DFT results

Q: What does a Pourbaix diagram (r2SCAN, with tabulated energies of ions and oxides) give for Co10GaB3 (space group Fm-3m, No. 225) (pH: 1)?
A: The aqueous decomposition free energy ΔG_pbx at 0.3 V and pH 1 is 1.95 eV atom⁻¹, the proportion of atoms other than O and H forming aqueous or gaseous species at 0.3 V and pH 1 is 100 % and the PBR based on oxygen-containing solid products (pH 1, 0.3 V) is 0.0.